Simulation summary

formula; space group; system; functional; remark; result; experiment
MnRuCo2Pb2; P-3m1, #164; -; DFT-PBEsol; -; "density of states within about 0.2 eV of the Fermi level 0.565 states/eV per atom; spin polarisation near the Fermi level 22.76 %; largest spin moment on one atom 3.490 μB"; -
HfTiGe2O8; Cm, #8; -; PBEsol0; -; calculated smallest direct gap 5.232 eV; -
FeNiB2; Pmc21, #26; +0.75% [001]/[010] shear strain; DFT-PBEsol; -; "mean distance to the nearest neighbour 1.950 Å; shortest distance from Ni to its first shell of neighbours 2.067 Å; longest distance from Ni to its first shell of neighbours 2.150 Å"; -
wurtzite GaN; P63mc, #186; -; DFT-PBEsol; without LO-TO splitting; highest zone-center phonon 678 cm-1; highest zone-centre phonon 692 cm⁻¹ (300 K, inelastic x-ray scattering)
Re2MoO9; P4/mmm, #123; (110) biaxial strain, ε_∥ = +4.5%, ε_⊥ = 0; DFT (LDA); -; "mean distance to the nearest neighbour 1.918 Å; shortest distance from Mo to its first shell of neighbours 1.920 Å; longest distance from Mo to its first shell of neighbours 2.022 Å"; -
Nb3WO8; P2/m; -2% uniaxial strain along [010]; DFT-PBEsol; -; volume 11.4 Å³/atom; -
alpha-quartz SiO2; -; [1-100] axis strained uniaxially by +3%; DFT-PBEsol; -; "energy relative to the unstrained cell 1.917 meV/atom; uniaxial stress, positive in tension 1.911 GPa"; -
Ta2O5; Cmmm, #65; -0.5% biaxial strain parallel to (001); rev-vdW-DF2; -; volume 13.6 Å³/atom; unstrained Ta2O5 (Pmmm): volume 12.73 Å³/atom (diffraction)
CsCl-type CsI; -; -; SevenNet-l3i5 (machine-learned potential); -; volume 51.0 Å³/atom; volume 47.62 Å³/atom (diffraction)
Hf8Mo4CN3; P-3m1, #164; -; DFT-PBEsol; -; density of states within about 0.4 eV of the Fermi level 0.852 states/eV per atom; -
RuIrO4; P21/c, #14; -4.5% biaxial strain parallel to (001); DFT-r2SCAN; -; "lattice constant a 4.654 Å; lattice constant b 4.654 Å; lattice constant c 5.089 Å; density 10.76 g/cm³; mean distance to the nearest neighbour 1.948 Å; shortest distance from O to its first shell of neighbours 1.945 Å"; -
Ge3Hf3N8; R3, #146; -; RPBE; doubtful: it includes the strain energy of another functional's geometry; formation energy -0.43 eV/atom; -